Computed values

Compound	Symmetry	System	Theory	Result	experiment
cubic Ca3NF3	Pm-3m	-	r2SCAN+rVV10	bulk modulus 84 GPa	-
rhombohedral TlBiO3	R3c	-	r2SCANh	volume per atom 15 Å³/atom	-
tetragonal Ga2SiTe	I-42d	-	r2SCAN+rVV10	shear modulus 36 GPa; Young's modulus 89 GPa	-
orthorhombic Ag6ZnSn	Amm2	-	r²SCAN	density ρ 9.76 g/cm³; energy above the convex hull of competing phases 41 meV atom⁻¹; cohesive energy 2.72 eV atom⁻¹; total density of states (TDOS) at EF 0.27 per eV per atom	-
cubic yttrium hexaboride	Pm-3m	-	r²SCAN	shear modulus 88 GPa; Young's modulus 227 GPa	Young's modulus = 383 GPa
orthorhombic sodium manganese(III) oxide	Pmmn	-	r2SCAN+U	max. atomic moment 3.31 μB; Js 0.00 T; energy gain of the FM state over the most stable alternative spin configuration -75 meV per magnetic atom	NaMnO2 (C2/m): ordered moment = 2.92 μB (for Mn, neutron powder diffraction)
rhombohedral ZnGaAsS	R3m	gap: own, wavelength: 589, thickness: 500	r2SCAN with independent particles and r2SCANh's gap	polarization anisotropy of the absorption onset 0.49 eV; absorption coefficient at 589 nm 0.73 per μm; theoretical maximum solar cell efficiency for a film 500 nm thick 17.2 %; ion-clamped dielectric constant within the independent-particle approximation (IPA) 7.40	-
monoclinic dilead trioxide	P2_1/c	-	GGA-PBEsol	shear modulus 36 GPa; Young's modulus 93 GPa	-
chalcopyrite MgSnAs2	I-42d	-	r2SCAN+rVV10	maximum directional lattice thermal conductivity at room temperature from the Boltzmann transport equation with r2SCAN 13.42 W/m·K	-
orthorhombic Mg2TaN3	Cmc2_1	-	PBE0	computed energy gap 5.0 eV	-
monoclinic RbAlP	C2/m	-	AFQMC on the volume (with the RPA's size correction and r2SCAN+rVV10's curve)	AFQMC equilibrium volume 25.32 Å³/atom; AFQMC bulk modulus 36 GPa	-
cubic Ni2TiIn	Fm-3m	-	GGA-PBEsol	phonon-limited resistivity along the most conductive direction at room temperature 61.64 uOhm cm; ratio of the largest to the smallest principal resistivity 1.00; electron-phonon resistivity at 77 K in the Ziman approximation 12.62 uOhm cm; phonon-limited TCR at room temperature 0.347 % per K; Drude relaxation time at room temperature 5.6 fs; Drude plasma frequency ωp from PBEsol 3.78 eV	-
triclinic SrCaAl2Si2N6(001) surface	P1	-	r2SCAN+rVV10	surface energy σ 1.7 J/m²	-
NbCrSi	P-62m	-	r²SCAN	volume per atom 15 Å³/atom	-
Na2MgTl	F-43m	-	r²SCAN	density ρ 4.48 g/cm³; energy above the convex hull of competing phases 9 meV atom⁻¹; cohesive energy 1.58 eV atom⁻¹; total density of states (TDOS) at EF 0.39 per eV per atom	-
orthorhombic CaUPt2Ge2(011) surface	Imm2	-	r²SCAN	surface energy σ 1.1 J/m²	-
tetragonal BaLaSn	I4/mmm	-	Eliashberg theory (on r2SCAN's linear response, with PBEsol's spin-orbit correction)	linear specific heat coefficient γel (r2SCAN, incl. any SOC correction) 5.34 mJ/(mol K²); r2SCAN superconducting critical temperature from the anisotropic Eliashberg equations with any spin–orbit coupling (SOC) correction applied 1.7 K; electron-phonon coupling constant λ 0.65; Tc (isotropic Migdal–Eliashberg) 1.3 K; r2SCAN Fermi-surface spread of the superconducting gap Δk, including any spin-orbit correction 102 %; clean-limit λL (r2SCAN, SOC-corrected where applicable) 135 nm	-
tetragonal Tl2CdSnTe4	I-42m	-	AMSET without the carriers' screening of phonons (r2SCAN's bands fitted to HSE06's, with spin-orbit coupling)	electron mobility at 900 K (AMSET) 17 cm² V⁻¹ s⁻¹; AMSET-calculated power factor (PF) at 900 K, maximised over electron concentration 13.8 μW/(cm K²); Seebeck coefficient calculated with AMSET at 900 K and an electron concentration of 10¹⁹ cm⁻³ -414 μV/K; maximum figure of merit zT under electron doping at 900 K using an assumed lattice thermal conductivity 0.85; AMSET-calculated n-type mobility at 900 K along the axis with the second-highest mobility 16 cm² V⁻¹ s⁻¹; Fröhlich scattering rate for electrons in the pristine material at 900 K 263.9 per ps	-
cubic antiperovskite Sr3BiN	-	-	strained cells' stresses (r2SCAN)	longitudinal elastic modulus (AMSET input) 101 GPa	-
orthorhombic Y5BiTe4	Immm	-	r2SCAN+rVV10	ΔEf -1.5 eV atom⁻¹	-
trigonal CaZrTeO6	P312	-	r²SCAN	density ρ 4.78 g/cm³; energy above the convex hull of competing phases 49 meV atom⁻¹; cohesive energy 5.52 eV atom⁻¹	-
Ti2Sn3	P4/m	-	r²SCAN	rms Fermi velocity 1.86 10⁵ m/s; intraband plasma frequency for a-axis polarisation 1.91 eV; ωp,b 1.91 eV; c-axis plasma frequency 1.93 eV	-
Ta3Al	Cmcm	-	r2SCAN, from the optical spectrum	free-carrier plasma energy 2.90 eV	-
tetragonal Ba3Nb2O7	I4/mmm	-	r²SCAN	density ρ 6.50 g/cm³; cohesive energy 6.31 eV atom⁻¹; total density of states (TDOS) at EF 0.23 per eV per atom	-